First-principles data

Task: estimate the r2SCAN meta-GGA result for monoclinic CoNiAu2Sn4 in P2/m (+3% (100) biaxial strain).
Answer: volume 20.2 Å³/atom

Q: What does GGA-PBEsol give for rhombohedral ScBi2FeO6 in R3 (-0.5% (0001) biaxial strain)?
A: The strain normal to the (0001) plane is 0.455 %.

Task: estimate the r2SCAN meta-GGA result for hexagonal ZrC in P63/mmc.
Answer: volume 13.0 Å³/atom
As measured, ZrC (Fm-3m) has a volume of 12.98 Å³/atom (298 K, diffraction).

Task: estimate the MACE-MPA-0 (machine-learned potential) result for trigonal TiNbN2 in P3m1.
Answer: lowest optical phonon at the zone centre (negative if imaginary) 136.1 cm⁻¹

Q: What does GGA-PBEsol give for tetragonal ordered Sc0.75Al0.25N in P4/mmm (uniaxially strained by +1.2% along [110])?
A: The energy relative to the unstrained cell is 1.577 meV/atom and the uniaxial stress, positive in tension is 4.087 GPa.

Task: estimate the EAM (force field) result for tetragonal Ti2W2NiCu3 in I4mm (remark: doubtful: it relaxed to a cell whose proportions differ from the given one's by over 8%).
Answer: volume 14.4 Å³/atom

Task: estimate the GGA-PBE result for cubic NbMn2Al in Fm-3m.
Answer: density of states within about 0.2 eV of the Fermi level 0.760 states/eV per atom, mean Fermi velocity 2.288 10⁵ m/s, spin polarisation near the Fermi level -97.38 % and largest spin moment on one atom 1.179 μB

Task: estimate the GGA-PBEsol result for L12 TaRh3 in Pm-3m.
Answer: formation energy -0.62 eV/atom

Task: estimate the r2SCAN meta-GGA result for an atomically thin sheet of AuBr (biaxial in-plane strain ε = +1%).
Answer: lowest optical phonon at the zone centre (negative if imaginary) 34.41 cm⁻¹

Task: estimate the PET-OMat-S (machine-learned potential) result for monoclinic Ta2W3VC6 in Cm.
Answer: volume 10.7 Å³/atom

Task: estimate the GGA-PBEsol result for HfNbS4 in I-4m2 (at 5 GPa).
Answer: calculated band gap 0.00 eV

Q: What does AM05 give for rhombohedral SrGa2TiO6 in R32 (remark: doubtful)?
A: The hole mass (harmonic mean over directions) is 1.885 m_e.

Task: estimate the GGA-PBEsol result for orthorhombic ordered In0.25Al0.75P0.5As0.5 in Pmm2 (+3% biaxial (010) strain at constant perpendicular cell length) (remark: doubtful).
Answer: static dielectric constant 12.9

Task: estimate the PET-MAD-S 1.6 (machine-learned potential) result for orthorhombic ordered InP0.25Sb0.75 in Pmm2 (remark: without LO-TO splitting).
Answer: highest zone-center phonon frequency 290 cm-1

Task: estimate the PBE+D3(BJ) result for trigonal RuS2 in P-3m1.
Answer: volume 16.1 Å³/atom
Experimentally, RuS2 (Pa-3) has a volume of 14.72 Å³/atom (diffraction).

Task: estimate the PBE0@PBE result for monoclinic ordered MoS0.25Se1.75 in Cm (+0.8% (100) biaxial strain).
Answer: calculated band gap 1.80 eV

Q: What does GGA-PBEsol give for tetragonal Nb2SiN in P4/mmm?
A: The lowest optical phonon at the zone centre (negative if imaginary) is -162.1 cm⁻¹.

Task: estimate the WC result for CsCl-type RuSi in Pm-3m.
Answer: density of states within about 0.2 eV of the Fermi level 0.118 states/eV per atom

Q: What does Tersoff (force field) give for GeSi13 in R3m (+3.6% biaxial strain in the (0001) plane, other dimensions held)?
A: The energy relative to the unstrained cell is 36.01 meV/atom and the mean in-plane stress, positive in tension is 7.354 GPa.

Task: estimate the PET-OMat-S (machine-learned potential) result for orthorhombic In3AsSb2 in Imm2 (2 GPa).
Answer: volume 32.6 Å³/atom

Q: What does GGA-PBEsol give for tetragonal ordered Mg0.5Zn0.5O in I-42d (+1% biaxial (100) strain at constant perpendicular cell length)?
A: The mean distance to the nearest neighbour is 1.985 Å, the shortest distance from Zn to its first shell of neighbours is 1.993 Å and the longest distance from Zn to its first shell of neighbours is 1.994 Å.

Task: estimate the DFT-LDA result for tetragonal YScGaN3 in I4mm (constrained to the YScAlN3 lattice).
Answer: mean electron effective mass 0.22 m_e

Q: What does SevenNet-0 (machine-learned potential) give for Fe6GaSn in P4/mmm?
A: The formation energy is -0.10 eV/atom.

Q: What does GGA-PBEsol give for tetragonal ordered Ni3Ga0.5Al0.5 in P4/mmm (3 GPa)?
A: The lattice constant a is 3.507 Å, the lattice constant c is 7.018 Å, the density is 8.638 g/cm³, the mean distance to the nearest neighbour is 2.478 Å, the shortest distance from Ni to its first shell of neighbours is 2.478 Å and the longest distance from Ni to its first shell of neighbours is 2.483 Å.